First-principles data

Formula; Space group; Method; Result; experimental value
C12H8Cl2MnN4; P2_1/c, no. 14; HSE06; calculated least direct gap 3.21 eV; -
CuMgVO4; Cmcm; HSE06; "calculated least direct gap 2.84 eV; calculated band gap with spin-orbit coupling 2.62 eV"; -
RbTl2ScF6; P21/c; HSE06; "calculated least direct gap 5.74 eV; calculated band gap with spin-orbit coupling 5.54 eV; calculated least direct gap with spin-orbit coupling 5.54 eV"; -
TaPbSbO6; P-31c, no. 163; HSE06; "calculated least direct gap 3.00 eV; calculated band gap with spin-orbit coupling 2.95 eV; calculated least direct gap with spin-orbit coupling 2.95 eV"; -
cesium thallium scandium chloride CsTl2ScCl6; R-3, no. 148; r2SCAN+rVV10; "calculated least direct gap 4.11 eV; calculated band gap with spin-orbit coupling 3.92 eV"; -
1T-germanium diiodide; -; HSE06; "calculated least direct gap 2.62 eV; calculated band gap with spin-orbit coupling 2.43 eV; calculated least direct gap with spin-orbit coupling 2.43 eV"; band gap 2.59 eV (optical measurement)
SrLi2SbH; Cmcm, no. 63; HSE06; "calculated least direct gap 1.75 eV; calculated band gap with spin-orbit coupling 1.47 eV; calculated least direct gap with spin-orbit coupling 1.63 eV"; -
thallium strontium tin oxide Tl2SrSnO6; R3, no. 146; HSE06; "calculated least direct gap 1.52 eV; calculated band gap with spin-orbit coupling 1.47 eV; calculated least direct gap with spin-orbit coupling 1.49 eV"; -